Computed values

GaNb4Te8 (space group F-43m, cubic); r2SCAN; density: 6.830 g cm⁻³; mean nearest-neighbour distance: 2.693 Å; lattice parameter a: 11.24 Å; mean first-shell distance ⟨R⟩ for the Te site: 2.702 Å
CuMnO2 (space group P-1); PBEsol; density: 5.596 g cm⁻³; mean nearest-neighbour distance: 1.844 Å; lattice parameter a: 2.845 Å; lattice parameter b: 3.083 Å; lattice parameter c: 5.872 Å; mean bond length between the Cu site and its 2 nearest neighbours: 1.824 Å [expt.: a = 5.575, b = 2.88, c = 5.893 Å (triclinic distorted delafossite, C-1 setting, 2 K, neutron powder diffraction, on the paper's own axes); CuMnO2 (crednerite, C2/m): density = 5.3 g/cm³]
CoLi7 (space group Fm-3m); PBEsol (remark: not the ground state); density: 1.403 g cm⁻³; mean nearest-neighbour distance: 2.823 Å; lattice parameter a: 7.984 Å; mean bond length between the Li site and its 12 nearest neighbours: 2.823 Å
wurtzite HgTe (space group P63mc); PBEsol; density: 7.895 g cm⁻³; mean nearest-neighbour distance: 2.818 Å; lattice parameter a: 4.597 Å; lattice parameter c: 7.543 Å; minimum pair distance r_min around Hg sites: 2.818 Å [expt.: HgTe (coloradoite, F-43m): density = 8.07 g/cm³ (natural mineral, specific gravity)]
La2PbHfO6 (space group R3); HSE06; density: 7.776 g cm⁻³; mean nearest-neighbour distance: 2.181 Å; lattice parameter a: 5.999 Å; lattice parameter c: 15.61 Å; mean bond length between the Hf site and its 6 nearest neighbours: 2.099 Å
AlAuZr (space group Imma, orthorhombic); PBEsol; density: 9.903 g cm⁻³; mean nearest-neighbour distance: 2.778 Å; lattice parameter a: 5.292 Å; lattice parameter b: 5.398 Å; lattice parameter c: 7.400 Å; mean bond length between the Au site and its 6 nearest neighbours: 2.663 Å
Br6CaK2Pb (space group Fm-3m, cubic); HSE06; density: 3.384 g cm⁻³; mean nearest-neighbour distance: 3.118 Å; lattice parameter a: 11.65 Å; mean bond length between the K site and its 12 nearest neighbours: 4.118 Å
AlLaZn (space group P63mc, hexagonal); PBEsol; density: 5.574 g cm⁻³; mean nearest-neighbour distance: 2.825 Å; lattice parameter a: 4.584 Å; lattice parameter c: 7.572 Å; mean bond length between the Al site and its 3 nearest neighbours: 2.688 Å
Hg6MgTe7 (space group R3m, rhombohedral); r2SCAN; density: 7.123 g cm⁻³; mean nearest-neighbour distance: 2.837 Å; lattice parameter a: 4.647 Å; lattice parameter c: 79.33 Å; mean bond length between the Hg site and its 4 nearest neighbours: 2.847 Å
CoGe2Hf2NiSi2 (space group P1, triclinic), P1-ordered, unlike-pair fraction 50%; r2SCAN; density: 9.674 g cm⁻³; mean nearest-neighbour distance: 2.443 Å; lattice parameter a: 6.297 Å; lattice parameter b: 6.497 Å; lattice parameter c: 6.580 Å
Ba2CuFe2N3 (space group C2/c, monoclinic); HSE06; density: 5.791 g cm⁻³; mean nearest-neighbour distance: 2.119 Å; lattice parameter a: 7.091 Å; lattice parameter b: 11.80 Å; lattice parameter c: 6.755 Å; β angle of the conventional unit cell: 93.50 °
Pt7Si (space group Fm-3m); r2SCAN; density: 19.25 g cm⁻³; mean nearest-neighbour distance: 2.770 Å; lattice parameter a: 7.834 Å; mean bond length between the Si site and its 12 nearest neighbours: 2.770 Å